| crystal | symmetry | case | expt. | theory | remark | maximum zone-center phonon frequency (no LO-TO splitting) [cm⁻¹] |
|---|---|---|---|---|---|---|
| InGaNSb | P3m1 | - | - | DFT (PBEsol) | without LO-TO splitting | 536 |
| ceria (cerium dioxide) | - | +1% biaxial strain in the (111) plane | unstrained CeO2 (cubic fluorite, Fm-3m): highest zone-centre phonon = 462 cm⁻¹ (powder, Raman spectroscopy) | DFT (PBEsol) | without LO-TO splitting | 430 |
| ordered Cd0.5Zn0.5Te | P3m1 | - | - | Stillinger-Weber (force field) | without LO-TO splitting | 265 |
| PbCdTe2 | P-4m2 | - | - | PET-MAD-S 1.6 (machine-learned potential) | without LO-TO splitting | 129 |
| Ba3ZrSn2O9 | P-3m1 | - | - | DFT (PBEsol) | without LO-TO splitting | 770 |
| InScN2 | P4/mmm | on the lattice of YScN2 | - | DFT (PBEsol) | without LO-TO splitting | 466 |
| BaAlGe | P-6m2 | - | - | DFT (PBEsol) | without LO-TO splitting | 340 |
| GeSc2Te4 | - | sheet | - | DFT (PBE) | without LO-TO splitting | 237 |